DFT results

According to r²SCAN, Zr<sub>3</sub>NbSi<sub>2</sub> (zirconium niobium silicide) (space group Cmcm, #63) has a volume per atom of 18 Å3/atom.
According to r2SCAN+D3(BJ), In<sub>3</sub>GaS<sub>4</sub> (indium gallium sulfide) (space group Cm, #8) has a shortest In–neighbor distance in the first coordination shell of 2.492 Å and a distance from indium to the furthest atom in its first coordination sphere of 2.768 Å.
At the DD-RSH-CAM level, C<sub>2</sub>H<sub>6</sub>Zn (space group P2<sub>1</sub>/c, #14) (pressure: 2 GPa) shows a calculated minimum direct band gap of 6.952 eV.
At the GGA-PBEsol level, Mg<sub>2</sub>Cd<sub>2</sub>ZnO<sub>5</sub> (magnesium cadmium zinc oxide) (space group Cm, #8) shows an average distance from the O site to its 4 nearest neighbors of 2.066 Å.
At the GGA-PBEsol level, FePt2Ga (space group I4/mmm) shows a compression modulus of 219 GPa.
In experiments on NaScTe2 (R-3m), the band gap is 1.2 eV (powder, optical absorption). At the HSE12 level, NaScTe<sub>2</sub> (sodium scandium telluride) (space group R-3m, #166) shows a calculated electronic band gap of 1.7 eV.
According to MS1, C<sub>12</sub>H<sub>8</sub>N<sub>2</sub>Te<sub>4</sub> (space group P-1, #2) (pressure: 1 GPa) has a density of states within about 0.4 eV of the Fermi energy of 0.079 states/eV per atom.
At the BEEF-vdW level, intermetallic Ni<sub>2</sub>CoAl<sub>3</sub> (space group Cmmm, #65) (remark: doubtful: it includes the strain energy of another functional's geometry) shows a formation energy from the elements of -0.6 eV atom⁻¹.
At the SevenNet-l3i5 (machine-learned potential) level, delafossite AgInO2 (space group R-3m) shows a compression modulus of 111 GPa.
At the PBEsol+DMFT level, intermetallic Ni<sub>2</sub>CuAl (space group P4/mmm, #123) shows a largest persistent d-electron local moment in the paramagnet of 0.039 Bohr magnetons, a largest instantaneous d-shell magnetic moment of 0.960 Bohr magnetons and a quasiparticle mass enhancement of 1.224.
At the r²SCAN level, Co4AgNi (space group P-6m2) shows a crystal density of 9.392 g cm⁻³, a mean nearest-neighbour distance of 2.445 Å, a lattice constant a of 2.558 Å, a cell parameter along the c axis of 12.55 Å and an average distance from the Ag site to its 12 nearest neighbors of 2.678 Å.
According to r²SCAN, K2LiAg3V2O8 (space group P-4) (+1% biaxial strain in the (001) plane) has a volume per atom of 15 Å3/atom.
According to r2SCAN+rVV10, CsCl-type PdAl ([111] axis strained uniaxially by +1%) has a density of states within about 0.2 eV of the Fermi energy of 0.298 states/eV per atom, an average Fermi velocity of 10.98 10⁵ m/s, an energy difference ΔE with respect to the unstrained lattice of 1.039 meV/atom and a uniaxial stress σ (positive in tension) of 2.424 GPa.
At the r²SCAN level, Sn4Pb4SeSTe6 (space group P-1) shows a formation energy from the elements of -0.4 eV atom⁻¹.
According to GGA-PBEsol, Sc5PSe4 (space group I4/m) (+0.8% uniaxial strain along [100]) has a volume per atom of 20 Å3/atom.
Experimentally, KAuCl4 (P21/c) has a = 8.619, b = 6.35, c = 12.169 Å (178 K, X-ray diffraction, on the paper's own axes) and a density of 3.79 g/cm³ (pycnometry). At the GGA-PBEsol level, KAuCl4 (space group P21/c) shows a lattice constant a of 8.768 Å, a b of 6.330 Å, a cell parameter along the c axis of 12.09 Å, a crystal density of 3.761 g cm⁻³, a mean nearest-neighbour distance of 2.438 Å and a β (conventional cell) of 96.00 deg.
According to r2SCAN+SOC, MgAgZn<sub>2</sub>Te<sub>4</sub> (magnesium silver zinc telluride) (space group Ama2, #40) has a density of states within about 0.4 eV of the Fermi energy of 0.371 states/eV per atom.
At the r2SCAN+D3(BJ) level, HfTiSn<sub>2</sub>Se<sub>2</sub>Te<sub>6</sub> (space group P1, #1) shows a calculated electronic band gap of 0.0 eV.
At the GGA-PBEsol level, intermetallic Fe<sub>4</sub>ZnGa<sub>3</sub> (space group R-3m, #166) ([1-100] axis strained uniaxially by -1.6%) shows a cell parameter along the c axis of 19.85 Å, a crystal density of 8.908 g cm⁻³, a mean nearest-neighbour distance of 2.450 Å, a shortest Ga–neighbor distance in the first coordination shell of 2.448 Å, a distance from gallium to the furthest atom in its first coordination sphere of 2.492 Å and an average transverse strain of 0.542 %.
At the HSE level, intermetallic CaRh<sub>3</sub>Ga<sub>2</sub> (space group P6/mmm, #191) shows a density of states within about 0.2 eV of the Fermi energy of 0.338 states/eV per atom, a Hill shear modulus of 63.73 GPa, a polycrystalline Young's modulus (Hill) of 165.5 GPa, a c<sub>11</sub> of 198.0 GPa, a c<sub>12</sub> of 69.30 GPa and a c<sub>13</sub> of 121.3 GPa.
At the GGA-PBEsol level, intermetallic Pd<sub>5</sub>Mg (space group P-62m, #189) shows a calculated electronic band gap of 0.0 eV.
At the r²SCAN level, AuCuO (gold copper oxide) (space group P2<sub>1</sub>/m, #11) ((100) biaxial strain, ε<sub>∥</sub> = +1%, ε<sub>⊥</sub> = 0) shows a calculated electronic band gap of 0.3 eV.
According to EAM (force field), intermetallic Zr<sub>4</sub>PtCu (space group I422, #97) has a lowest optical phonon frequency at Γ (imaginary shown as negative) of 76.61 cm^-1.
Measurements on Mg2GeO4 (spinel, Fd-3m) find an optical gap of 5.1 eV (film, spectroscopic ellipsometry). At the DD-r2SCANH level, magnesium orthogermanate (Mg<sub>2</sub>GeO<sub>4</sub>) (space group I-42d, #122) (+3% (001) biaxial strain) shows a calculated electronic band gap of 6.9 eV.
At the GGA-PBEsol level, Ti<sub>5</sub>Ge<sub>3</sub>C (space group P6<sub>3</sub>/mcm, #193) shows a volume per atom of 14 Å3/atom.
At the r2SCAN+D3(BJ) level, C<sub>8</sub>H<sub>4</sub>As<sub>2</sub> (space group P2<sub>1</sub>/c, #14) (pressure: 1.5 GPa) (remark: doubtful: the cell isn't fully relaxed) shows a density of states within about 0.4 eV of the Fermi energy of 0.027 states/eV per atom.
According to r²SCAN, intermetallic PdAu<sub>4</sub> (space group Immm, #71) has a θ<sub>D</sub> from the mean sound velocity of 144.8 K.
According to r²SCAN, Sn<sub>3</sub>Pb<sub>2</sub>Si (tin lead silicide) (space group P3m1, #156) has a volume per atom of 35 Å3/atom.
Experiment gives unstrained Ag2GeS3 (Cmc21) a volume of 22.06 Å³/atom (diffraction). According to HSE, Ag<sub>2</sub>GeS<sub>3</sub> (space group Cmc2<sub>1</sub>, #36) ([010] axis strained uniaxially by -1.2%) has a volume per atom of 23 Å3/atom.
At the SOGGA11 level, ZnAl<sub>2</sub>SnN<sub>4</sub> (zinc aluminum tin nitride) (space group Pm, #6) shows a compression modulus of 172 GPa.
At the r²SCAN level, Cs2Cu2CrTe4 (space group C2/m) shows a volume per atom of 31 Å3/atom.
At the DFT-LDA level, Pt<sub>2</sub>GeSn (space group Fdd2, #43) shows a density of states within about 0.4 eV of the Fermi energy of 0.418 states/eV per atom.